{"formula": "Co3Al2Ge2", "sg": "Immm, no. 71", "case": "-0.5% biaxial strain in the (100) plane", "xc": "r²SCAN", "average DOS within approximately ±0.2 eV of the Fermi level [states/eV per atom]": 0.416, "energy difference ΔE with respect to the unstrained lattice [meV/atom]": 0.627, "average in-plane stress (σ_xx + σ_yy)/2 (tensile > 0) [GPa]": -1.478}
{"formula": "ZrTe (zirconium monotelluride)", "sg": "P-6m2, no. 187", "xc": "HISS", "average DOS within approximately ±0.4 eV of the Fermi level [states/eV per atom]": 0.141}
{"formula": "WMoRh2", "sg": "Pmmm, no. 47", "xc": "LDA (VWN)", "remark": "doubtful", "average band velocity magnitude at E_F [10⁵ m/s]": 5.832}
{"formula": "Cu2Ga2Se3Te", "sg": "C2, no. 5", "xc": "DFT-LDA", "remark": "doubtful: it includes the strain energy of another functional's geometry", "formation energy from the elements [eV atom⁻¹]": -0.37}
{"formula": "PdAu", "sg": "C2/m, no. 12", "xc": "WC", "average DOS within approximately ±0.2 eV of the Fermi level [states/eV per atom]": 0.876, "average band velocity magnitude at E_F [10⁵ m/s]": 3.422}
{"formula": "SnWMoTe6", "sg": "Cm", "xc": "r²SCAN", "remark": "doubtful: it includes the strain energy of another functional's geometry", "formation energy from the elements [eV atom⁻¹]": -0.04}
{"formula": "pyrite-type lead dioxide", "case": "+4.5% shear strain between [110] and [001]", "experiment": "unstrained PbO2 (P42/mnm): highest zone-centre phonon 653 cm⁻¹ (Raman)", "xc": "DFT-LDA", "remark": "without LO-TO splitting", "highest-frequency Γ mode without LO–TO splitting [cm^-1]": 575}
{"formula": "Ba9Te2Se", "sg": "C2/m, no. 12", "xc": "GGA-PBEsol", "lowest zone-center optical phonon frequency (negative if imaginary) [cm^-1]": 19.02}